HSE06 run on zinc-blende CdTe (F-43m) finished: calculated least direct gap = 1.49 eV, calculated band gap with spin-orbit coupling = 1.19 eV, density = 5.61 g/cm³, energy above competing phases = -356 meV/atom; vs observed: band gap = 1.49 eV (zincblende, single crystal, spectroscopic ellipsometry), band gap = 1.5 eV (sphalerite, at Γ), density = 5.87 g/cm³ (zincblende)
DD-RSH-CAM, as a correction to r²SCAN run on Ca3Ga2O6 (I4/mmm), (001) surface finished: ionisation energy by DD-RSH-CAM = 6.52 eV, electron affinity by DD-RSH-CAM = 1.74 eV